Calculated properties

At the SevenNet-0 (machine-learned potential) level, Ga2InRuMg2 (C2/m, monoclinic) shows a ΔEf of -0.24 eV atom⁻¹.
At the DFT (PBEsol) level, Al3GaO6 (Pc) (+2% uniaxial strain along [010]) shows an energy relative to the unstrained structure of 3.899 meV/atom and an applied uniaxial stress (σ > 0 for tension) of 7.113 GPa.
According to DFT (PBEsol), Hf2InN (R3m) has a near-Fermi-level density of states (DOS, window half-width ≈ 0.2 eV) of 0.377 states/eV per atom, an average electron speed at the Fermi level of 4.595 10⁵ m/s, a Hill-averaged shear modulus GH of 94.47 GPa, an aggregate Young's modulus Y (VRH) of 235.5 GPa, an elastic stiffness constant C11 of 286.7 GPa and an elastic stiffness constant C12 of 74.82 GPa.
According to DFT (r2SCAN), AlIn2ScN4 (I-4, tetragonal) has a Hill-averaged shear modulus GH of 63.34 GPa, an aggregate Young's modulus Y (VRH) of 167.5 GPa, an elastic stiffness constant C11 of 203.8 GPa, an elastic stiffness constant C12 of 132.7 GPa and an elastic stiffness constant C13 of 133.4 GPa.
As measured, HgTe (F-43m) has a volume of 33.85 Å³/atom (diffraction). According to DFT (r2SCAN), HgTe (P42/mnm) has a mean atomic volume of 37.6 Å³/atom.
At the DFT (PBEsol) level, TiSiC2 (P63mc, hexagonal) (at 5 GPa) shows a mean atomic volume of 11.3 Å³/atom.
At the DFT (PBEsol) level, ZrGe2O6 (P-31m, trigonal) shows a ΔEf of -2.31 eV atom⁻¹.
At the hybrid DFT (HSE06) level, VTa2C (P63/mmc, hexagonal) (on the lattice of Ta2AlC) shows a near-Fermi-level density of states (DOS, window half-width ≈ 0.2 eV) of 0.380 states/eV per atom, a spin polarisation in the vicinity of the Fermi level of 32.58 % and a maximum site-projected spin moment of 2.181 μB.
At the DFT (r2SCAN) level, Lu2TeSeH2 (P-6m2, hexagonal) (2 + 2 superlattice) shows a ΔEf of -1.37 eV atom⁻¹.
According to DFT (r2SCAN), Cu2Ni (I4/mmm, tetragonal) (-1.6% uniaxial strain along [110]) has a mean ε_trans of 0.686 %.
At the DFT (r2SCAN) level, Mg4ZnAl (I422) shows a calculated density of 2.593 g/cm3, a mean NN distance of 2.789 angstrom and an avg. NN distance at the Zn site (10 neighbors) of 2.831 angstrom.
Experiment gives unstrained Pd (Fm-3m) a band gap of 0 eV (a metal, no gap). At the GW (G0W0@PBEsol) level, Pd (Fm-3m, cubic) (-1.6% uniaxial strain along [111]) shows a theoretical E_gap of 0.00 eV.
According to DFT (PBEsol), PdAg3 (P63/mmc) has a basal-plane resistivity due to electron-phonon scattering at 300 K of 2.131 μΩ·cm, a phonon-limited resistivity along the c axis at 300 K of 1.974 μΩ·cm, an electron-phonon interaction constant lambda of 0.094 and an electronic MFP λe (T = 300 K) of 50.61 nm.
According to MACE-MPA-0 (machine-learned potential), InCuTiZr (P4mm, tetragonal) (remark: without LO-TO splitting) has a highest Γ-point phonon frequency of 197 cm⁻¹.
At the DFT (LDA) level, Zr3Mg2O8 (C2/m, monoclinic) shows a theoretical direct band gap of 4.072 eV.
At the MACE-MPA-0+D3(BJ) (machine-learned potential) level, AlAsSe3 (C2/m) shows a lowest zone-center optical phonon frequency (negative if imaginary) of 39.87 cm⁻¹.
At the r2SCAN+D4 level, AuAgCs6O2 (P-6m2, hexagonal) shows a ΔEf of -0.76 eV atom⁻¹.
At the DFT (r2SCAN) level, Ca2N2F (C2/c, monoclinic) (+1% biaxial strain in the (001) plane) shows a near-Fermi-level density of states (DOS, window half-width ≈ 0.2 eV) of 0.262 states/eV per atom, an energy relative to the unstrained structure of 1.154 meV/atom and an average in-plane stress (σxx + σyy)/2 (tensile > 0) of 1.217 GPa.
At the DFT (PBEsol) level, Na2SiGeH6 (Pm, monoclinic) shows a static dielectric constant κ of 9.9.
At the DFT (r2SCAN) level, AlGa3P2As2 (Fmm2, orthorhombic) (+5.4% shear strain between [010] and [001]) shows an energy relative to the unstrained structure of 12.69 meV/atom and a shear stress σs of 3.496 GPa.
At the DFT (PBEsol) level, GaCuGe2O6 (R3, rhombohedral) shows a mean atomic volume of 9.9 Å³/atom.
According to DFT (PBEsol), GaSeS (Pmna) (remark: doubtful: it relaxed to a cell whose proportions differ from the given one's by over 8%) has a hole effective mass mh* harmonically averaged over directions of 0.632 mₑ, a Hill-averaged shear modulus GH of 16.25 GPa, an aggregate Young's modulus Y (VRH) of 42.15 GPa, a Poisson's ratio (Voigt–Reuss–Hill average) of 0.297 and a longitudinal sound velocity vl (polycrystalline) of 3.610 km s⁻¹.
According to SOGGA, YPd2Sn (Fm-3m) (at 10 GPa) (remark: without LO-TO splitting) has a highest Γ-point phonon frequency of 202 cm⁻¹.
When unstrained ZnGeAs2 (I-42d) is measured, the highest zone-centre phonon is 276 cm⁻¹ (room-temperature micro-Raman). At the SevenNet-0 (machine-learned potential) level, chalcopyrite ZnGeAs2 (I-42d, tetragonal) (-2% uniaxial strain along [100]) (remark: without LO-TO splitting) shows a highest Γ-point phonon frequency of 227 cm⁻¹.